hexagonal lanthanum chromium germanide LaCrGe3 (P63/mmc), under uniaxial strain of +3% in the [11-20] direction, other dimensions fixed by r2SCAN meta-GGA => density of states within about 0.2 eV of the Fermi level 0.432 states/eV per atom, spin polarisation near the Fermi level 41.20 %, largest spin moment on one atom 2.445 μB; vs lab value: unstrained LaCrGe3 (hexagonal BaNiO3-type, P63/mmc): ordered moment 1.22 μB (for Cr, neutron diffraction)
Cd3GaN (Pm-3m) by GGA-PBE => density of states within about 0.2 eV of the Fermi level 0.616 states/eV per atom, shear modulus (Hill average) 12.02 GPa, Young's modulus (Hill average) 33.85 GPa, elastic constant C11 75.36 GPa, elastic constant C12 54.48 GPa, elastic constant C44 13.21 GPa
tetragonal AgCo2Ni intermetallic (P4mm) by GGA-PBE => density of states within about 0.2 eV of the Fermi level 1.043 states/eV per atom, mean Fermi velocity 2.853 10⁵ m/s, spin polarisation near the Fermi level -66.47 %, largest spin moment on one atom 1.705 μB, Drude plasma energy (mean over directions) 5.963 eV, Drude plasma energy (in the basal plane) 6.272 eV
hexagonal titanium molybdenum telluride TiMoTe4 (P-6m2), under uniaxial strain of +2% in the [1-100] direction, other dimensions fixed by rev-vdW-DF2 => density of states within about 0.2 eV of the Fermi level 0.327 states/eV per atom, energy relative to the unstrained cell 2.771 meV/atom, uniaxial stress, positive in tension 1.825 GPa